Calculations on oxygen at an interstitial site in Y3TaN4 (yttrium tantalum nitride) (Cmmm) with DFT (PBEsol) yield a binding energy of a single interstitial O atom of 1.72 eV, a partial atomic volume of a single added O atom of 12.6 Å3 and a difference in total cell magnetic moment (with minus without one interstitial O atom) of 0.00 μB.
With DFT (r2SCAN), we obtain for Co2RuSn3 (Pmma) a total magnetic moment per atom of 0.00 μB/atom.
Calculations on a (001) slab of HfNbSn intermetallic (I4/mmm) with DFT (r2SCAN) yield a workfunction of 3.76 eV.
With r2SCAN+U, we obtain for a (023) slab of pseudobrookite-type CoTi2O5 an IP of 6.28 eV.
Calculations on InSiSe3 (P-31m) with DFT (r2SCAN) yield an average volume per atom of 26.2 Å³ per atom.
With DFT (r2SCAN), we obtain for a (131) slab of Ta3GeC (Cmcm) a workfunction of 4.24 eV.
Calculations on a (111) slab of Lu2H3 (lutetium hydride) (P42/mcm) with DFT (r2SCAN) yield an OH adsorption energy (r2SCAN) of -3.01 eV, an OOH adsorption energy (r2SCAN) of 2.18 eV and an adsorption energy of OH relative to that of OOH at the r²SCAN level of -5.194 eV.
When CsSbSe2 (P21/c) is measured, the density is 4.92 g/cm³ (direct density measurement). With r2SCAN+rVV10, we obtain for CsSbSe2 (P-1) a mass density of 4.83 g cm⁻³, an energy relative to competing phases of -17 meV per atom and an atomization energy per atom of 3.09 eV per atom.
Experiment gives HfSe2 (P-3m1) an electronic permittivity of 8.05 (CdI2 type, in the basal plane, 298 K, infrared reflectance). Calculations on HfSe2 (hafnium selenide) (P-3m1) with DFT (r2SCAN) yield a r2SCAN high-frequency relative permittivity of 10.64.
With r2SCAN with spin-orbit coupling, we obtain for Sr3Ga2As4 (strontium gallium arsenide) (C2/c) (temperature: 300, doping: 20) an electron m*_cond at n = 10²⁰ cm⁻³ and 300 K of 0.51 m_e, an n-type PF_max (300 K, τ = 10 fs) of 6.3 μW/(cm K²), a best-axis power factor S²σ at optimal electron doping at 300 K for a relaxation time of 10 fs of 10.1 μW/(cm K²), a conductivity effective mass at a hole concentration of 10²⁰ cm⁻³ and 300 K of 0.50 m_e, a p-type power factor maximised over carrier concentration at 300 K for a 10 fs scattering time of 2.7 μW/(cm K²) and a best-axis power factor S²σ at optimal hole doping at 300 K for a relaxation time of 10 fs of 4.9 μW/(cm K²).
Calculations on LaSbS3 (P21/c) with DD-RSH-CAM with spin-orbit coupling yield a calculated excess of the smallest direct bandgap over the fundamental bandgap at the DD-RSH-CAM level of 0.29 eV.
With DFT (r2SCAN), we obtain for a (21-30) slab of BaFe2Al9 intermetallic (P6/mmm) a surface energy σ of 1.37 J m⁻².
Calculations on a (21-31) slab of BaAu5 intermetallic (P6/mmm) with DFT (r2SCAN) yield a surface energy σ of 0.76 J m⁻².
Calculations on Ba8Sr7RuO2(O2)15 (P1) with DFT (r2SCAN) (remark: the magnetic order is undecided) yield a total magnetic moment per atom of 0.04 μB/atom.
Calculations on HfTi3 intermetallic (P6/mmm) (no spin) with r2SCAN+rVV10 yield a mass density of 7.32 g cm⁻³, an atomization energy per atom of 5.35 eV per atom and a D(EF) of 0.761 per eV per atom.
With r2SCAN+rVV10, we obtain for BaPuO3 (Pm-3m) a total magnetic moment per atom of 0.00 μB/atom.
With DFT (r2SCAN), we obtain for NbAu (P4/nmm) (remark: the magnetic order is undecided) a maximum local magnetic moment of 0.40 μB, a volume magnetization μ0M of 0.00 T, a magnitude of the spin polarisation P at the Fermi energy of 0.00 % and a lowest energy among non-FM spin configurations, referenced to FM of -4 meV per magnetic atom.
Calculations on a (111) slab of Pd7Te (palladium telluride) (Fm-3m) with RPBE yield an E_ads(H) from RPBE of -0.42 eV, a RPBE adsorption energy of OH of 0.84 eV and an E_ads(H) − E_ads(OH) (RPBE) of -1.26 eV.
Calculations on BaPt2Bi2 intermetallic (P21/m) with DFT (r2SCAN) yield an average volume per atom of 26.4 Å³ per atom.
With an optimally tuned hybrid (PBE-based), we obtain for Tl2GeTeO6 (R3) a tuned short-range exact-exchange admixture of 48.8 % and a WF spread Ω for the orbital used to tune the hybrid of 2.16 Å².
With vdW-DF-cx, we obtain for GeSb2Te4 (R3m) a total magnetic moment per atom of 0.00 μB/atom.
With a search for surface states (r2SCAN), we obtain for SrCaGe (strontium calcium germanide) (Pnma) (face: (1 0 0)) a calculated total in-gap energy width of surface states of 0.13 eV, a calculated extent of occupied surface states into the band gap of 0.02 eV and a calculated extension of empty surface states into the gap from the conduction band edge of 0.11 eV.
Calculations on a (10-12) slab of BaMg2Bi2 intermetallic (P-3m1) with DFT (r2SCAN) yield a surface energy σ of 0.51 J m⁻².
Calculations on SnTe5 (tin telluride) (P-3m1) with r2SCAN+rVV10 yield a mass density of 6.46 g cm⁻³, an energy relative to competing phases of 60 meV per atom, an atomization energy per atom of 2.70 eV per atom and a D(EF) of 0.17 per eV per atom.
With DD-r2SCANH with spin-orbit coupling, we obtain for KTaWO6 (potassium tantalum tungsten oxide) (R3m) a calculated band gap of 3.66 eV.
Calculations on BaCa26O27 (Fm-3m) with r2SCAN0 yield a calculated band gap of 6.25 eV.
With DFT (r2SCAN), we obtain for a (104) slab of ThCr2Si2-type LaPd2As2 a surface energy σ of 0.78 J m⁻².
With DFT (r2SCAN), we obtain for In2TeSe2 (I41md) a total magnetic moment per atom of 0.00 μB/atom.
With DFT (r2SCAN), we obtain for a (10-14) slab of KZrS2 (potassium zirconium sulfide) (R-3m) a surface energy σ of 0.35 J m⁻².
Experiment gives AgIn5Se8 (P-42m) a volume of 27.86 Å³/atom (diffraction). With r2SCAN+rVV10, we obtain for AgIn5Se8 (silver indium selenide) (P-42m) an average volume per atom of 28.3 Å³ per atom.
Calculations on CuPdS2 (copper palladium sulfide) (C2/m) with DFT (r2SCAN) yield an incompressibility of 63 GPa.
With r2SCAN+U, we obtain for Sr3MnTi2O9 (P-3m1) an incompressibility of 188 GPa.